DFT results

At the PBE level, B2 TiPd (Pm-3m) (remark: doubtful: the cell is unstable against strain in DFT) shows a C11 of 136.3 GPa, a C12 of 160.4 GPa and a C44 of 46.40 GPa. According to PET-MAD-S 1.6+D3(BJ) (machine-learned potential), Ru4GeSi3 (R3) has a C44 of 68.00 GPa. At the LDA level, GeZnO2 (P3m1) shows a me* of 0.36 m₀. According to r2SCAN, KLiTe2 (P63/mmc) (at 1.5 GPa) has a lowest zone-centre optic mode frequency (negative when imaginary) of -40.90 1/cm. According to PBE+D3(BJ), HgCuI4 (P-4m2) has a near-Fermi-level density of states (DOS, window half-width ≈ 0.2 eV) of 0.746 states/eV per atom. At the PBEsol level, B33 NiZr (Cmcm) shows a volume per atom of 16 Å³ per atom. When it is measured, the volume is 16.65 Å³/atom (diffraction). At the PBE level, stannite Cu2ZnGeSe4 (I-42m) (at 6 GPa) shows a relative change in volume ΔV/V0 of -7.963 %. At the rev-vdW-DF2 level, TiPbO3 (Pm-3m) (on the lattice of PbSnO3) (remark: doubtful) shows a mh* (harmonic average over directions) of 2.122 m₀. At the PBE+D3(BJ) level, MoWS2Se2 (P-6m2) (+3.6% biaxial strain in the (0001) plane) shows a theoretical VBM–CBM gap of 0.0 eV. As measured, MoWS2Se2 (alloy, P63/mmc) has an optical gap of 1.74 eV (nanostructure, UV-Vis absorbance). According to MACE-MPA-0+D3(BJ) (machine-learned potential), RuPtGeSi (P21) (-0.75% biaxial strain in the (010) plane) has an E_strain of 1.103 meV per atom and a ⟨σ∥⟩ (tension positive) of -1.724 GPa. At the PBE level, GaAl2P2As (P3m1) (+3% biaxial strain in the (10-10) plane, other dimensions held) shows a theoretical VBM–CBM gap of 1.0 eV. According to PBEsol, CdCaAsBr (P-6m2) (on the lattice of CaCdAsCl) has a C44 of 7.41 GPa and a ν (Hill average) of 0.431. According to MACE-MPA-0 (machine-learned potential), Sr2ZrGeO6 (Fm-3m) has a volume per atom of 13 Å³ per atom. At the PBEsol level, NiNaO2 (P6_3/mmc) shows a magnetic moment of 0.2 μB/atom. At the PBE+D3(BJ) level, W4S5Te3 (Cm) shows a minimum first-shell distance around W of 2.391 Å and a d_max from W to its first coordination shell of 2.732 Å. According to PBE, PdNi2C2 (Cmcm) has a largest on-site spin moment of 0.000 Bohr magnetons.